Computed values

SevenNet-l3i5 (machine-learned potential) run on NaAuO (space group P4/mmm) (remark: without LO-TO splitting) finished: highest zone-center phonon frequency = 467 cm⁻¹
PBE+D3 run on NaH (space group Fm-3m, #225) (remark: without LO-TO splitting) finished: highest zone-center phonon frequency = 546 cm⁻¹ [measured: highest zone-centre phonon 500.3 cm⁻¹ (powder, zone-centre TO phonon)]
MEAM (force field) run on MnFe2Co3 (space group Pmmm) (remark: without LO-TO splitting) finished: highest zone-center phonon frequency = 282 cm⁻¹
SevenNet-l3i5+D3(BJ) (machine-learned potential) run on KNbCl6 (space group F-43m, #216), biaxial ε∥ = +2.4%, (001) plane (remark: without LO-TO splitting) finished: highest zone-center phonon frequency = 359 cm⁻¹
PET-MAD-S 1.6 (machine-learned potential) run on RbHgCl3 (space group Pm-3m, #221) (remark: without LO-TO splitting) finished: highest zone-center phonon frequency = 235 cm⁻¹
r2SCAN run on LiI (space group Fm-3m) (remark: without LO-TO splitting) finished: highest zone-center phonon frequency = 133 cm⁻¹ [measured: LiI (Fm-3m): highest zone-centre phonon 144 cm⁻¹ (film, far-infrared transmission)]
PBE+D3(BJ) run on ZrMo2O8 (space group P-3m1, #164), biaxial ε∥ = +0.75%, (0001) plane (remark: without LO-TO splitting) finished: highest zone-center phonon frequency = 980 cm⁻¹
PET-MAD-S 1.6 (machine-learned potential) run on SnSi5 (space group P3m1, #156) (remark: without LO-TO splitting) finished: highest zone-center phonon frequency = 495 cm⁻¹
PET-MAD-S 1.6 (machine-learned potential) run on Cs2SeBrF6 (space group Fm-3m, #225) (remark: without LO-TO splitting) finished: highest zone-center phonon frequency = 463 cm⁻¹
PET-OMat-S (machine-learned potential) run on InAuSb2 (space group P3m1, #156) (remark: without LO-TO splitting) finished: highest zone-center phonon frequency = 162 cm⁻¹
EAM (force field) run on Fe3CoPdAu (space group Amm2, #38) (remark: without LO-TO splitting) finished: highest zone-center phonon frequency = 238 cm⁻¹
PET-OMat-S (machine-learned potential) run on L12 PtNi3 (remark: without LO-TO splitting) finished: highest zone-center phonon frequency = 255 cm⁻¹